DFT results

Task: estimate the SevenNet-0 (machine-learned potential) result for orthorhombic Li3TaNb2O9 (space group Cmmm, no. 65) (remark: without LO-TO splitting).
Answer: highest zone-center phonon 930 cm-1

Q: What does GGA-PBEsol give for HfGeO4 (space group Pmn21)?
A: The volume is 17.7 Å³/atom.
Experiment gives HfGeO4 (I41/a) a volume of 10.34 Å³/atom (diffraction).

Q: What does r²SCAN give for monoclinic GaAl2BAs4 (space group Cm, no. 8) (+0.8% uniaxial deformation along [100])?
A: The volume is 20.6 Å³/atom.

Q: What does r²SCAN give for monoclinic MnSe2O6 (space group P21/c, no. 14) (remark: doubtful)?
A: The electron effective mass is 1.22 m_e.

Q: What does GW (G₀W₀@LDA) give for rock salt CsCl?
A: The calculated band gap is 7.51 eV.
In the lab, CsCl (Pm-3m) shows a band gap of 8.3 eV.

Task: estimate the TPSS result for orthorhombic InAu2Sb3 (space group Imm2, no. 44).
Answer: density of states within about 0.2 eV of the Fermi level 0.460 states/eV per atom

Q: What does GGA-PBE give for rhombohedral LuScAl2O6 (space group R3, no. 146)?
A: The volume is 10.3 Å³/atom.

Q: What does GGA-PBEsol give for cubic Ba2LaPaO6 (space group Fm-3m, no. 225) (remark: doubtful)?
A: The electron effective mass is 6.07 m_e.

Task: estimate the r2SCAN+SOC result for MoRu9 (space group P-6m2).
Answer: density of states within about 0.2 eV of the Fermi level 0.823 states/eV per atom

Q: What does PW91 give for KNbO3 (space group Amm2)?
A: The calculated smallest direct gap is 3.035 eV.

Task: estimate the r2SCAN+D3(BJ) result for 4H-SiC (input structure: variant 1 in space group P63mc).
Answer: formation energy -0.38 eV/atom
Measurements on it find a formation enthalpy of -66.6 kJ/mol, or -0.345 eV/atom (4H).

Q: What does PBE+D3(BJ) give for hexagonal InGaSe2 (space group P-6m2, no. 187)?
A: The shear modulus (Hill average) is 15.83 GPa, the Young's modulus (Hill average) is 39.99 GPa, the elastic constant C11 is 74.27 GPa, the elastic constant C12 is 21.57 GPa and the elastic constant C13 is 10.74 GPa.

Task: estimate the GGA-PBEsol result for rhombohedral CuZn (space group R-3m, no. 166).
Answer: lattice constant a 2.629 Å, lattice constant c 12.45 Å, density 8.617 g/cm³ and mean distance to the nearest neighbour 2.571 Å
As measured, CuZn (zhanghengite, Pm-3m) has a density of 8.32 g/cm³ (calculated from X-ray cell).

Task: estimate the GGA-PBE result for monoclinic ZrGeSiO6 (space group P2, no. 3) (remark: doubtful).
Answer: hole mass (harmonic mean over directions) 2.690 m_e

Task: estimate the PBE+D3 result for In4TeSe2S (space group P3m1) (remark: doubtful: it includes the strain energy of another functional's geometry).
Answer: formation energy -0.50 eV/atom

Q: What does GGA-PBEsol give for cubic Ta6GeSi (space group Pm-3, no. 200) (biaxial ε∥ = +1%, (110) plane)?
A: The density is 14.79 g/cm³, the mean distance to the nearest neighbour is 2.607 Å, the shortest distance from Ge to its first shell of neighbours is 2.837 Å, the longest distance from Ge to its first shell of neighbours is 2.872 Å and the strain normal to the (110) plane is -1.014 %.

Q: What does WC give for a 2D sheet of FeBr2?
A: The density of states within about 0.2 eV of the Fermi level is 0.824 states/eV per atom, the spin polarisation near the Fermi level is -100 % and the largest spin moment on one atom is 3.477 μB.

Q: What does MACE-MPA-0 (machine-learned potential) give for RuIn2 (space group Fddd) (remark: without LO-TO splitting)?
A: The highest zone-center phonon is 176 cm-1.

Task: estimate the HSE result for monoclinic LiHgO (space group C2/c, no. 15) (2.5 GPa).
Answer: calculated smallest direct gap 2.047 eV

Q: What does r²SCAN give for tetragonal ScSr2VO6 (space group P4/mmm, no. 123)?
A: The density of states within about 0.2 eV of the Fermi level is 0.114 states/eV per atom.

Task: estimate the PBE+D3(BJ) result for orthorhombic VAsCl (space group Amm2, no. 38) (biaxial ε∥ = -1.5%, (100) plane).
Answer: magnetic moment 0.02 μB/atom

Task: estimate the WC result for Li2Ca4ZnCd (space group R-3m).
Answer: density of states within about 0.2 eV of the Fermi level 0.976 states/eV per atom

Q: What does GGA-PBE give for Au4In7Sb (space group R3m)?
A: The volume is 25.2 Å³/atom.

Task: estimate the HSE result for rhombohedral Sc3Y2GaN6 (space group R3, no. 146) (at the lattice parameters of Sc3In2GaN6).
Answer: calculated band gap 4.12 eV

Task: estimate the GGA-PBE result for rutile MgF2.
Answer: lowest optical phonon at the zone centre (negative if imaginary) 91.33 cm⁻¹ and mean electronic relative permittivity 1.971
As measured, it has an electronic permittivity of 1.9 (rutile).

Task: estimate the GGA-PBE result for cubic NaNF6 (space group Fm-3m, no. 225) (remark: doubtful).
Answer: hole mass (harmonic mean over directions) 7.236 m_e

Q: What does HSE give for trigonal Zn3Se2Te (space group P-3m1, no. 164) (at the lattice parameters of Sn3Se2Te)?
A: The calculated band gap is 0.00 eV.

Task: estimate the PET-OMAD-S (machine-learned potential) result for tetragonal VWO5 (space group I4mm, no. 107) (6 GPa).
Answer: volume 15.7 Å³/atom

Q: What does PET-OMat-S (machine-learned potential) give for orthorhombic Ru3CN2 (space group Amm2, no. 38)?
A: The formation energy is 0.66 eV/atom.

Task: estimate the GGA-PBE result for Ru (space group Im-3m) (remark: doubtful: the cell is unstable against strain in DFT).
Answer: elastic constant C11 40.20 GPa, elastic constant C12 393.7 GPa and elastic constant C44 166.2 GPa

Task: estimate the r²SCAN result for trigonal Zr3TaAl2C2 (space group P3m1, no. 156) (+0.75% uniaxial deformation along [0001]).
Answer: lattice constant a 3.245 Å, lattice constant c 14.51 Å, density 6.684 g/cm³, mean distance to the nearest neighbour 2.436 Å, shortest distance from C to its first shell of neighbours 2.205 Å and longest distance from C to its first shell of neighbours 2.303 Å

Q: What does MACE-MPA-0 (machine-learned potential) give for trigonal Hf3Nb3C4 (space group P3m1, no. 156) (remark: without LO-TO splitting)?
A: The highest zone-center phonon is 581 cm-1.